First-principles data

GeBi2Te4, lead atom occupying a bismuth lattice site (Pb_Bi) in a sheet, in-plane biaxial strain ε = +1%, substitution fraction 1/8
functional: HSE06 hybrid DFT
remark: doubtful: the k-mesh, or the interpolation on it, may be too coarse
WF: 5.5 eV

BiSbSeTe2, 2D form
functional: PBE0@PBE
CBM depth below vacuum: 4.0 eV

anatase (TiO2), vanadium atom occupying a titanium lattice site, biaxial ε_∥ = +0.75% on (001), 10% V
functional: PBE+U
remark: doubtful
computed largest eigenvalue gap in the neighborhood of the Fermi level: 1.737 eV
lab value: undoped TiO2 (anatase, I41/amd): band gap = 3.2 eV

Mo2Re (#69)
functional: PET-OMat-S (machine-learned potential)
volume per atom: 16 Å^3/atom